Calculated properties

Within DFT-PBE, δ-tungsten mononitride is found to have a volume of 10 Å³/atom. When it is measured, the volume is 10.23 Å³/atom (diffraction).
AlGa5N6 in P3m1, no. 156 ((0001) in-plane biaxial strain of -0.5%) was studied in DFT-PBEsol, where its lattice constant a equals 3.155 Å, its lattice constant c equals 15.51 Å, its density equals 5.710 g/cm³, its mean distance to the nearest neighbour equals 1.926 Å, its shortest distance from Al to its first shell of neighbours equals 1.894 Å and its longest distance from Al to its first shell of neighbours equals 1.912 Å.